Calculated properties

MgTe (F-43m); PET-MAD-S 1.6 (machine-learned potential); volume: 33.7 Å³/atom; vs measured: MgTe (P63mc): volume 32.42 Å³/atom (diffraction)
ZnNi<sub>6</sub>W (P4/mmm, No. 123), +2% biaxial strain in the (001) plane; r2SCAN; strain normal to the (001) plane: -2.349 %
AlB<sub>3</sub>N<sub>4</sub> (P-43m, No. 215), -3% uniaxial strain along [111]; GFN1-xTB (tight binding); calculated smallest direct gap: 5.270 eV
SrPb5Te6 (C2/m), +1.5% biaxial strain in the (010) plane; PBEsol; volume: 34.6 Å³/atom
Zn<sub>4</sub>Ni<sub>3</sub>Hf (I4/mmm, No. 139), on the lattice of HfTi3Zn4; PBEsol; lowest optical phonon at the zone centre (negative if imaginary): -40.95 cm⁻¹
ICl<sub>3</sub> (iodine(III) chloride) (P-1, No. 2), at 2 GPa; r2SCAN+D3(BJ) (remark: without LO-TO splitting); highest zone-center phonon frequency: 350 cm-1
Sc2ZrTiAg8 (I4/mmm); HSEsol; net magnetic moment: 0.10 μB/atom
BaZrV2O8 (P-3m1); HISS+SOC; elastic constant C33: 99.83 GPa; elastic constant C44: 28.80 GPa; Poisson's ratio (Hill average): 0.311; longitudinal speed of sound in a polycrystal: 5.456 km/s; transverse speed of sound in a polycrystal: 2.859 km/s; elastic Debye temperature: 373.8 K